{"formula": "WAlO4", "sg": "No. 12", "case": "Pb_W center, 1 in 8", "xc": "vdW-DF3-opt2", "theoretical widest gap near the Fermi level [eV]": 1.050, "theoretical gap between filled and empty levels [eV]": 1.050}
{"formula": "CsCrI3 (cesium chromium triiodide)", "sg": "No. 60", "case": "Se_I center (site 1 of 2), 1 in 24", "xc": "HSEsol", "remark": "doubtful", "theoretical widest gap near the Fermi level [eV]": 0.859, "theoretical gap between filled and empty levels [eV]": 0.859}
{"formula": "RbCl", "sg": "R3m", "case": "Cs substituting for Rb (site 1 of 2), 1 in 14", "experiment": "undoped RbCl (Fm-3m): band gap = 8.3 eV", "xc": "HSE06", "theoretical widest gap near the Fermi level [eV]": 6.074, "theoretical gap between filled and empty levels [eV]": 6.074}
{"formula": "y-yttrium disilicate", "case": "Se_O center (site 5 of 5), 1 in 28", "xc": "r2SCAN", "remark": "doubtful: the cell isn't fully relaxed", "theoretical widest gap near the Fermi level [eV]": 5.077, "theoretical gap between filled and empty levels [eV]": 5.077}
{"formula": "Rb2CaZnF6", "sg": "No. 225", "case": "F_i^× center, 40-atom cell", "xc": "r2SCAN", "theoretical widest gap near the Fermi level [eV]": 5.436, "theoretical gap between filled and empty levels [eV]": 0.822}
{"formula": "Ag6SiSO8", "sg": "No. 141", "case": "Pb_Ag center (4-fold site), 1 in 12", "xc": "r2SCAN+SOC", "theoretical widest gap near the Fermi level [eV]": 0.300, "theoretical gap between filled and empty levels [eV]": 0.000}
{"formula": "Mg2Zn4S3Se3", "sg": "No. 6", "case": "Cl_Se center (site 3 of 3), 1 in 6", "xc": "HSE06", "theoretical widest gap near the Fermi level [eV]": 2.628, "theoretical gap between filled and empty levels [eV]": 0.000}
{"formula": "ordered Cs2S0.5Se0.5", "sg": "No. 166", "xc": "HSE06", "theoretical widest gap near the Fermi level [eV]": 2.739, "theoretical gap between filled and empty levels [eV]": 2.739}
{"formula": "ordered CdS0.25Te0.75", "sg": "No. 25", "case": "Sb_Cd center (next to 4 Te), 1 in 16", "xc": "rev-vdW-DF2", "remark": "doubtful: the moment doesn't fit the electron count, so bands are partly filled on this k-mesh", "theoretical widest gap near the Fermi level [eV]": 0.380, "theoretical gap between filled and empty levels [eV]": 0.000}
{"formula": "ordered Ge0.375Si0.625", "sg": "No. 115", "xc": "rev-vdW-DF2", "theoretical widest gap near the Fermi level [eV]": 0.466, "theoretical gap between filled and empty levels [eV]": 0.466}
{"formula": "MgZn2O3", "sg": "Amm2", "case": "neutral Mg vacancy (site 2 of 2), 24-atom cell", "experiment": "MgZn2O3 (alloy, P63mc): band gap = 3.99 eV (film, optical transmission)", "xc": "PBE0", "remark": "doubtful: the moment doesn't fit the electron count, so bands are partly filled on this k-mesh", "theoretical widest gap near the Fermi level [eV]": 1.829, "theoretical gap between filled and empty levels [eV]": 0.000, "net spin moment of the cell [μB]": 1.5, "largest spin moment on one atom [μB]": 0.533}
{"formula": "In6N5As", "sg": "No. 157", "case": "As_In^× center (site 3 of 3), 36-atom cell", "xc": "PBE0", "theoretical widest gap near the Fermi level [eV]": 1.297, "theoretical gap between filled and empty levels [eV]": 1.297}
{"formula": "NaAu3TiTe4", "sg": "No. 215", "xc": "OFR2", "theoretical widest gap near the Fermi level [eV]": 0.700, "theoretical gap between filled and empty levels [eV]": 0.700}
{"formula": "ordered AlP0.625Sb0.375", "sg": "No. 38", "xc": "HSE06", "theoretical widest gap near the Fermi level [eV]": 1.296, "theoretical gap between filled and empty levels [eV]": 1.296}
{"formula": "Zr2TiS6", "sg": "No. 164", "case": "V_S^× center (site 1 of 3), 36-atom cell", "xc": "r2SCAN+D3(BJ)", "theoretical widest gap near the Fermi level [eV]": 0.622, "theoretical gap between filled and empty levels [eV]": 0.000}
{"formula": "Tl2Se2O5", "sg": "No. 1", "case": "V_O^× center (site 2 of 5), 27-atom cell", "xc": "HSE06", "theoretical widest gap near the Fermi level [eV]": 3.208, "theoretical gap between filled and empty levels [eV]": 3.208}